DFT results

hybrid DFT (HSE06) run on In2BP3 (#119), zinc dopant on an indium site, 1/10 substitution finished: computed largest gap near EF = 0.910 eV, computed occupied-unoccupied gap = 0.000 eV
r2SCAN+rVV10 run on LaScGe2O7 (#5), neutral missing oxygen atom (site 2 of 4), supercell of 33 atoms finished: computed largest gap near EF = 3.607 eV, computed occupied-unoccupied gap = 3.607 eV
hybrid DFT (HSE06) run on BaNi2V2O8 (#148), fluorine dopant on an oxygen site (site 2 of 2), 1/32 substitution finished: computed largest gap near EF = 2.557 eV, computed occupied-unoccupied gap = 2.557 eV, net spin magnetic moment per cell = 1 μ_B, largest atomic spin magnetic moment = 1.736 μ_B
DD-PBE0 run on Cd2Zn4S3Se3 (#156), tellurium dopant on a sulfur site (site 1 of 3), 1/12 substitution finished: computed largest gap near EF = 1.833 eV, computed occupied-unoccupied gap = 1.833 eV
hybrid DFT (HSE06) run on SnZnS2, In substituting for Zn in a sheet, 1 in 8 finished: computed largest gap near EF = 0.974 eV, computed occupied-unoccupied gap = 0.816 eV, net spin magnetic moment per cell = 1 μ_B, largest atomic spin magnetic moment = 0.145 μ_B
DFT-PBEsol run on AgAlO2 (#194), vanadium dopant on a silver site, 1/8 substitution (remark: doubtful: the moment doesn't fit the electron count, so bands are partly filled on this k-mesh) finished: computed largest gap near EF = 0.278 eV, computed occupied-unoccupied gap = 0.000 eV; vs lab value: undoped AgAlO2 (Pna21): band gap = 2.83 eV
hybrid DFT (HSE06) run on monoclinic LaVO4, lutetium dopant on a vanadium site, 1/4 substitution finished: computed largest gap near EF = 2.514 eV, computed occupied-unoccupied gap = 2.514 eV, net spin magnetic moment per cell = 2 μ_B, largest atomic spin magnetic moment = 0.939 μ_B; vs lab value: undoped LaVO4 (monoclinic monazite, P21/c): band gap = 3.5 eV (powder)
DFT (r2SCAN) run on Sr2CaPbS4 (#10), neutral missing sulfur atom (next to 1 Ca, 2 Pb and 3 Sr), supercell of 32 atoms finished: computed largest gap near EF = 1.360 eV, computed occupied-unoccupied gap = 1.360 eV
hybrid DFT (HSE06) run on KPO2F2 (#62) finished: computed largest gap near EF = 7.197 eV, computed occupied-unoccupied gap = 7.197 eV
MS0 run on BaCu2O4 (#88), sulfur dopant on an oxygen site, 1/16 substitution finished: computed largest gap near EF = 0.906 eV, computed occupied-unoccupied gap = 0.906 eV
hybrid DFT (HSE06) run on ordered Ba0.25Sr0.75ZrO3 (#6), niobium dopant on a zirconium site (site 1 of 2), 1/8 substitution finished: computed largest gap near EF = 4.567 eV, computed occupied-unoccupied gap = 0.000 eV
HISS run on CsPS3 (#71), antimony dopant on a sulfur site (5-fold site), 1/18 substitution finished: computed largest gap near EF = 1.315 eV, computed occupied-unoccupied gap = 1.315 eV, net spin magnetic moment per cell = 1 μ_B, largest atomic spin magnetic moment = 0.300 μ_B
HISS run on In3SeF7, Br substituting for F (site 1 of 3) in a sheet, 1 in 21 finished: computed largest gap near EF = 5.156 eV, computed occupied-unoccupied gap = 5.156 eV
r2SCAN+D3(BJ) run on SrAl4O7 (#15), arsenic dopant on an oxygen site (site 1 of 4), 1/28 substitution finished: computed largest gap near EF = 1.183 eV, computed occupied-unoccupied gap = 1.123 eV; vs lab value: SrAl4O7 (C2/c): optical gap = 5.11 eV (powder, doped with 15% Dy3+, combustion synthesis, UV absorption)
DD-RSH-CAM run on perovskite YGaO3, scandium dopant on an yttrium site, 1/8 substitution finished: computed largest gap near EF = 6.929 eV, computed occupied-unoccupied gap = 6.929 eV
hybrid DFT (HSE06) run on CdSnSiO5 (#15), gallium dopant on a silicon site, 1/4 substitution finished: computed largest gap near EF = 2.417 eV, computed occupied-unoccupied gap = 1.388 eV, net spin magnetic moment per cell = 1 μ_B, largest atomic spin magnetic moment = 0.419 μ_B
optPBE-vdW run on RbMgIrCl6 (#149) finished: computed largest gap near EF = 2.186 eV, computed occupied-unoccupied gap = 2.186 eV
optB86b-vdW run on ordered MgZr0.5Ti0.5N2 (#10) finished: computed largest gap near EF = 0.593 eV, computed occupied-unoccupied gap = 0.593 eV
hybrid DFT (HSE06) run on NaBaZrNbO6 (F-43m), neutral O interstitial, 30-atom cell finished: computed largest gap near EF = 2.461 eV, computed occupied-unoccupied gap = 2.461 eV, net spin magnetic moment per cell = 2 μ_B, largest atomic spin magnetic moment = 1.289 μ_B
hybrid DFT (HSE06) run on pyrite PtN2 finished: computed largest gap near EF = 2.454 eV, computed occupied-unoccupied gap = 2.454 eV
DFT-PBEsol run on YWN3 (Pm), C substituting for N (site 2 of 3), 1 in 21 finished: computed largest gap near EF = 0.366 eV, computed occupied-unoccupied gap = 0.366 eV
DD-RSH-CAM run on orthorhombic LaTaO4, scandium dopant on a tantalum site, 1/4 substitution (remark: doubtful) finished: computed largest gap near EF = 3.687 eV
hybrid DFT (HSE06) run on SrY2Te4 (#63), selenium dopant on a tellurium site (next to 4 Y), 1/16 substitution finished: computed largest gap near EF = 1.177 eV, computed occupied-unoccupied gap = 1.177 eV
hybrid DFT (HSE06) run on Mg3BN3 (#123) finished: computed largest gap near EF = 1.238 eV, computed occupied-unoccupied gap = 1.238 eV